Calculated properties

Within PET-OMat-S+D3(BJ) (machine-learned potential), ScAgCl4 (P2/m) is found to have an isotropic shear modulus μ (Hill approximation) of 6.25 GPa, an aggregate Young's modulus Y (VRH) of 16.48 GPa and a Poisson's ratio (Voigt–Reuss–Hill average) of 0.320.
Experiment gives MgGeN2 (Pna21) a band gap of 4.28 eV (film, optical transmittance). Within GW (G0W0 from PBE), MgGeN2 (R3m) (at 5 GPa) is found to have a computed E_gap of 1.49 eV.
scandium fluoride (Pnma) (at the lattice parameters of YF₃) was studied in PBE, where its computed lowest direct bandgap equals 5.343 eV.
nickeline (nickel arsenide) (P6₃/mmc) ((0001) in-plane biaxial strain of -1.6%) was studied in SevenNet-0 (machine-learned potential) (remark: without LO-TO splitting), where its highest optical phonon frequency at Γ equals 189 cm-1.
ordered Sc₀.₅In₀.₅N (R3̄m) was studied in MACE-MPA-0 (machine-learned potential), where its isotropic shear modulus μ (Hill approximation) equals 93.85 GPa, its aggregate Young's modulus Y (VRH) equals 235.0 GPa, its elastic constant C11 equals 338.1 GPa, its elastic constant C12 equals 111.2 GPa, its elastic constant C13 equals 72.13 GPa and its elastic constant C33 equals 257.2 GPa.
GaAlAsSb (R3m) ((101̄0) in-plane biaxial strain of -1%) was studied in PBEsol, where its mean atomic volume equals 25.4 Å³/atom.
Within PBEsol, ordered Ba₀.₅Ca₀.₅Sb₂ (Pm) ((001) in-plane biaxial strain of +1.6%) is found to have an energy difference ΔE with respect to the unstrained lattice of 2.825 meV/atom and an average in-plane normal stress (+ tensile, − compressive) of 0.907 GPa.
In experiments on GaN (P63mc), the volume is 11.52 Å³/atom (diffraction). Within r2SCAN, wurtzite gallium nitride is found to have a mean atomic volume of 11.4 Å³/atom.
Ru₅Rh₃ (Im3̄m) (at the lattice parameters of Ru₅Ni₃) was studied in PBEsol, where its mean distance to the closest neighbouring atom equals 2.530 angstrom and its mean bond length between the Rh site and its 8 nearest neighbours equals 2.530 angstrom.
1T-chromium diselenide ((0001) in-plane biaxial strain of +0.75%) was studied in rev-vdW-DF2, where its mean atomic volume equals 19.9 Å³/atom.
Within r2SCAN, manganese dioxide (P4₂nm) ((001) in-plane biaxial strain of +3%) is found to have a net magnetization of 0.00 μB per atom.
Within PBE, an atomically thin sheet of cobalt chloride (remark: without LO-TO splitting) is found to have a highest optical phonon frequency at Γ of 244 cm-1.
Within PBE, NaLiSiH₆ (F4̄3m) (+1% uniaxial deformation along [111]) is found to have an energy difference ΔE with respect to the unstrained lattice of 0.103 meV/atom and a uniaxial stress σ (positive in tension) of 0.521 GPa.
Co₃Ni₂Si₁₀ (C2/m) (+1% uniaxial deformation along [010]) was studied in PBE, where its unit-cell parameter a equals 12.59 angstrom, its b-axis lattice constant equals 3.837 angstrom, its lattice constant c equals 9.301 angstrom, its calculated density equals 4.898 g/cm³, its mean distance to the closest neighbouring atom equals 2.312 angstrom and its shortest center-to-vertex distance in the Si coordination polyhedron equals 2.294 angstrom.
Ru4GeSi3 (R3) (+1% biaxial strain in the (0001) plane) was studied in PBEsol (remark: without LO-TO splitting), where its highest optical phonon frequency at Γ equals 424 cm-1.
Sr₂ZrSnO₆ (P4/mcc) was studied in r2SCAN (remark: doubtful), where its reciprocal of the direction-averaged inverse hole effective mass equals 2.282 m_0.